First-principles data

magnesium zinc oxide (MgZn3O4) in I-42m, +1.5% biaxial strain in the (100) plane
functional: PBE
volume: 12.4 Å³/atom

fluorite-type CoSi2 in Fm-3m, at 12 GPa
functional: PW91
volume: 12.1 Å³/atom
experimental value: CoSi2 (Fm-3m) at ambient pressure: volume 12.87 Å³/atom (diffraction)

Fe3Co4 intermetallic in R-3m, +2.4% uniaxial strain along [11-20]
functional: SevenNet-0 (machine-learned potential)
volume: 11.3 Å³/atom

lithium indium oxide (LiInO2) in I41/amd, at 20 GPa
functional: LDA
volume: 9.2 Å³/atom

ZrP in Fm-3m
functional: SevenNet-0 (machine-learned potential)
volume: 18.6 Å³/atom
experimental value: volume 18.30 Å³/atom (diffraction)

fcc Pd
functional: r2SCAN
volume: 15.1 Å³/atom
experimental value: volume 14.71 Å³/atom (diffraction)

zinc blende GeC
functional: PBEsol
volume: 12.0 Å³/atom

TaNb3N4 in R-3m, at 2 GPa
functional: revTPSS
volume: 10.6 Å³/atom

Sn2Si3Ge5 in I-4m2, -1.5% biaxial strain in the (100) plane
functional: WC
volume: 24.0 Å³/atom

MnP-type NiGe, -1% uniaxial strain along [010]
functional: PET-OMAD-S (machine-learned potential)
volume: 13.1 Å³/atom
experimental value: unstrained NiGe (Pnma): volume 13.40 Å³/atom (diffraction)

SnPb2SeTe2 in P-3m1, -1.2% uniaxial strain along [11-20]
functional: SevenNet-0 (machine-learned potential)
volume: 32.7 Å³/atom

Si5Ge7 in Cm, at 2 GPa
functional: GFN1-xTB (tight binding)
volume: 22.7 Å³/atom

TiSiO4 in Cmmm, +2.4% uniaxial strain along [100]
functional: PBE
volume: 9.5 Å³/atom

Sb4S3Te3 in Immm, at 4 GPa
functional: LDA
volume: 24.0 Å³/atom

tantalum niobium nitride (Ta2Nb3N5) in C2/m
functional: PBEsol
volume: 10.5 Å³/atom

gallium tantalum niobium oxide (Ga2TaNbO8) in I-4m2
functional: MACE-MPA-0 (machine-learned potential)
volume: 11.4 Å³/atom